First-principles data

compound, space group, case, lab value, functional, remark, result
fluorite-type PtIn2, -, -2.4% biaxial strain in the (111) plane, -, r2SCAN, -, DOS within ~0.2 eV of EF 0.361 states/eV per atom; average band velocity magnitude at EF 11.76 10⁵ m/s; energy difference ΔE with respect to the unstrained lattice 11.61 meV per atom; mean biaxial stress (tension positive) -3.363 GPa
CdCu, P4/mmm, -, -, PBEsol, -, V/N 15 Å^3/atom
In2AlGaSe4, P1, "+1.6% biaxial strain in the (001) plane, other dimensions held", -, r2SCAN, -, "mean electronic dielectric constant ε∞ 8.007; n_avg (long-wavelength limit, mean over directions) 2.830"
ordered Mg0.25Zn0.75F2, Immm, -, -, r²SCAN+D4, without LO-TO splitting, highest phonon wavenumber at q = 0 (without LO–TO splitting) 528 cm-1
PbGe2Si5, Pmm2, -, -, r2SCAN, -, V/N 23 Å^3/atom
NbCo2Cu, Fm-3m, on the lattice of NbCo2Al, -, PBEsol, without LO-TO splitting, highest phonon wavenumber at q = 0 (without LO–TO splitting) 220 cm-1
SrPd2Zn, R-3m, -, -, PBEsol, -, ΘD (elastic) 238.3 K
PdPt3Te4, C2/m, -, -, rev-vdW-DF2, -, DOS within ~0.2 eV of EF 0.548 states/eV per atom
Sc2AuAl3, Pmm2, -, -, HSE06, doubtful: it includes the strain energy of another functional's geometry, ΔEf -0.6 eV per atom
cubic spinel Ge2SiN4, -, +2% biaxial strain in the (111) plane, -, r2SCAN, -, unit-cell parameter a 8.149 Å; mass density 5.632 g/cm3; mean distance to the closest neighbouring atom 1.869 Å; minimum first-shell coordination distance d_min of Ge 2.005 Å; distance from Ge to its farthest first-shell neighbor 2.008 Å; out-of-plane strain normal to (111) -0.552 %
Sr2TaO4, I4/mmm, at 2 GPa, -, r²SCAN+rVV10, -, computed band gap Eg 0.0 eV
In3NAsSb, P3m1, +0.5% uniaxial strain along [1-100], -, optB86b-vdW, -, DOS within ~0.2 eV of EF 0.177 states/eV per atom
Sc2InAlN4, P3m1, -, -, r2SCAN, -, unit-cell parameter a 3.452 Å; lattice constant c 10.62 Å; mass density 4.358 g/cm3; mean distance to the closest neighbouring atom 2.027 Å
hexagonal iron germanide, P6/mmm, +1.5% biaxial strain in the (10-10) plane, "unstrained FeGe (hexagonal kagome (CoSn type), P6/mmm): band gap 0 eV (metallic, no gap)", HISS, -, computed band gap Eg 0.0 eV
Hf2InC, R3m, -, Hf2InC (P63/mmc): resistivity 19 μΩ cm (300 K), PBEsol, -, ρ(300 K) 12 μΩ·cm
K2Rb2SSe, P4mm, -, -, r2SCAN, -, mh* (harmonic average over directions) 2.203 mₑ; median energy of optical transitions 5.927 eV
NaNiO2, P21/c, +3% shear strain between [100] and [010], -, PBEsol, -, lowest optical-branch frequency at the BZ center (negative for an imaginary mode) 128.0 cm-1
HfGa5, Cmmm, -, -, LDA, doubtful: it includes the strain energy of another functional's geometry, ΔEf -0.2 eV per atom
MgCoGe, P4/nmm, +1.5% biaxial strain in the (001) plane, -, optPBE-vdW, -, DOS within ~0.2 eV of EF 0.750 states/eV per atom; energy difference ΔE with respect to the unstrained lattice 3.359 meV per atom; mean biaxial stress (tension positive) 2.139 GPa
LaZrPt2Ge2, P-3m1, -, -, rev-vdW-DF2, -, ΔEf -1.0 eV per atom
CaFe2SiP, I4mm, -, -, PBEsol, -, ΔEf -0.8 eV per atom
Li2SiS3, Cmc21, at 8 GPa, -, HSE06, -, computed band gap Eg 4.2 eV
TlPbGaF6, P3, -, -, HSE06, doubtful: it relaxed to a cell whose proportions differ from the given one's by over 8%, V/N 18 Å^3/atom
FeCo4Pd, P3m1, -, -, PBEsol+DMFT, -, maximum long-time d-shell magnetic moment in the paramagnetic phase 1.604 μ_B; maximum instantaneous local moment of a d shell 2.332 μ_B; quasiparticle mass renormalization 2.611
BaSrCuSb2, Cmc21, -, -, rev-vdW-DF2, doubtful: it includes the strain energy of another functional's geometry, ΔEf -0.7 eV per atom
B2 CoAl, Pm-3m, -, "band gap 0 eV (metallic, no gap)", MS-PBEl, -, computed band gap Eg 0.0 eV
ordered TlI0.5Cl0.5, Pm, -, -, optPBE-vdW, -, V/N 38 Å^3/atom
In5GaAs2Bi4, C2, on the lattice of In5GaAs2Sb4, -, r2SCAN, without LO-TO splitting, highest phonon wavenumber at q = 0 (without LO–TO splitting) 226 cm-1
KVBr5Cl, Imm2, -, -, PBEsol, -, V/N 30 Å^3/atom
wurtzite CdS, P63mc, +1.5% uniaxial strain along [1-100], unstrained CdS (P63mc): volume 25.12 Å³/atom (diffraction), r2SCAN, -, V/N 26 Å^3/atom
CdHgZn2S4, P-42m, -, -, HSE06, -, lowest optical-branch frequency at the BZ center (negative for an imaginary mode) 44.67 cm-1
Be2Si2P3Bi, C2, -, -, PET-OMat-S (machine-learned potential), without LO-TO splitting, highest phonon wavenumber at q = 0 (without LO–TO splitting) 565 cm-1